Simulation summary

Neutral interstitial Ag in rhombohedral AgSbTe2 (28-atom supercell, referenced to the pure elements) was studied in PET-OMat-S (machine-learned potential), where its defect formation energy equals 0.69 eV.

NbVO5 (P2/m) was studied in r2SCAN, where its mean atomic volume equals 15.2 Å3/atom.

Within PET-OMat-S (machine-learned potential), a neutral As vacancy in Tl3AsSe2S (Cm) (28-atom cell, from the pure elements) is found to have a defect formation energy of 1.37 eV.

A (11-20) film of InGaN2 (about 8 Å thick (on the ordered crystal's own axes), with As for the outermost In) was studied in PBEsol, where its valence band maximum below the vacuum level equals 5.10 eV.

A sheet of Zr2N2ClBr (R3m) (3 layers) was studied in PBE+D3(BJ), where its avg. NN distance rNN equals 2.363 angstrom, its height difference Δz between the highest and lowest atoms equals 25.32 angstrom and its mean interlayer distance equals 9.460 angstrom.

Within rev-vdW-DF2, a free-standing 2D crystal of Bi2S3 (R-3m) (thickness of 2 layers) is found to have a valence band maximum below the vacuum level of 6.22 eV.

The (010) face of TiAl2 (Cmmm) (12.1 Å thin film) was studied in r2SCAN, where its density of states N(E) averaged over approximately EF ± 0.2 eV equals 0.436 states/eV per atom.

Within r2SCAN, a free-standing 2D crystal of SnCuO2 (P4mm) (thickness of 2 layers) is found to have a work function Φ of 5.13 eV.

Within PBE+D3(BJ), SnPtS2Se2 (P2/m) (remark: doubtful: the gap is so narrow that the bands may be inverted) is found to have an average electron effective mass of 0.62 m_e.

Within optB88-vdW, a sheet of WSSe (P-3m1) (3 layers) (remark: doubtful) is found to have an EA of 4.49 eV.

Within PET-OMat-S (machine-learned potential), a neutral K vacancy (site 2 of 2) in K3Ca2SbO6 (Fddd) (24-atom cell, from the pure elements) is found to have a defect formation energy of 2.70 eV.

Within r2SCAN+rVV10, ordered Zn0.5Cd0.5S0.25Se0.25Te0.5 (Pmm2) is found to have a theoretical energy gap of 0.87 eV.

Within PBE, the (110) face of CsCl-type LiAg (Pm-3m) (11.2 Å thin film) is found to have a density of states N(E) averaged over approximately EF ± 0.2 eV of 0.310 states/eV per atom.

A substitutional Fe impurity at the W site in ordered W0.25Mo0.75Se0.5Te1.5 (P3m1) (sublattice concentration 1/4) was studied in PET-OMat-S (machine-learned potential) (remark: doubtful: it includes the strain energy of another functional's geometry), where its ΔE_sub equals 1.20 eV.

Li2ScInO4 (I-4m2) was studied in r2SCAN, where its formation enthalpy equals -2.58 eV/atom.

A neutral vacancy on the Se sublattice in Hg3Zn3Se3Te2S (P31m) (36-atom supercell, referenced to the pure elements) was studied in MACE-MPA-0 (machine-learned potential), where its defect formation energy equals 1.29 eV.

In experiments on TiPdGe (P-62m), the volume is 15.52 Å³/atom (293 K, diffraction). TiPdGe (P-62m) was studied in PBE, where its mean atomic volume equals 15.9 Å3/atom.

The (100) face of VTiO4 (Cmmm) (6.5 Å thin film) was studied in PBE, where its surface energy per unit area equals 0.15 J/m2.

A neutral vacancy on the Sr sublattice in fluorite SrF2 (fluorine-rich, 24 atoms/cell) was studied in LDA, where its defect formation energy equals 2.22 eV.

Within r2SCAN, a substitutional Au impurity at the Mn site in Rb2MnS2 (Ibam) (sublattice concentration 1/6) (remark: not the ground state) is found to have a ΔE_sub of 2.23 eV.

The (100) face of In2BP2As (I-4m2) (3.8 Å thin film) was studied in PET-MAD-S 1.6 (machine-learned potential), where its surface energy per unit area equals 0.41 J/m2.

Sc3In2GaN6 (P3m1) was studied in PBEsol0, where its theoretical energy gap equals 2.54 eV.

A neutral vacancy on the Hf sublattice (site 1 of 2) in Hf3NbO8 (Pmm2) (24-atom supercell, referenced to the pure elements) was studied in PBE (remark: doubtful: it includes the strain energy of another functional's geometry), where its defect formation energy equals 10.19 eV.

Within RPBE, Ti3CrMo2N6 (P-6) is found to have a total magnetic moment per atom of 0.04 μB per atom.

The (010) face of YSc3InN5 (Imm2) (6.9 Å thin film) was studied in r2SCAN (remark: doubtful: it includes the strain energy of another functional's geometry), where its surface energy per unit area equals 1.15 J/m2.

Within PBEsol+D3(BJ), a free-standing 2D crystal of CuBr2 (C2/m) (thickness 1 layer) is found to have a density of states N(E) averaged over approximately EF ± 0.2 eV of 0.907 states/eV per atom.

Within r2SCAN, AgBiCrMoO8 (I-4) (remark: doubtful: it includes the strain energy of another functional's geometry) is found to have a formation energy referenced to the I-4 phases of AgBiCr2O8 and AgBiMo2O8 of -2.902 meV/atom.

ordered Sn0.5Ge0.5 (P63mc) was studied in r2SCAN, where its density of states N(E) averaged over approximately EF ± 0.4 eV equals 0.046 states/eV per atom, its VRH shear modulus G equals 35.89 GPa, its Young's modulus E in the Hill approximation equals 88.37 GPa, its elastic constant C11 equals 107.3 GPa, its elastic constant C12 equals 33.25 GPa and its elastic constant C13 equals 21.73 GPa.

In3GaScAlN6 (Cm) was studied in PET-OMAD-S (machine-learned potential), where its B0 equals 149 GPa.

AgBP2S6 (C2) was studied in r2SCAN+rVV10, where its average electron effective mass equals 0.80 m_e.

FeNiHf2O6 (R3) was studied in r2SCAN, where its theoretical widest band gap in the vicinity of the Fermi level equals 2.212 eV and its theoretical E_gap (HOMO-LUMO) equals 0.000 eV.

CuAl3 (C2/m) was studied in r2SCAN, where its density of states N(E) averaged over approximately EF ± 0.4 eV equals 0.323 states/eV per atom.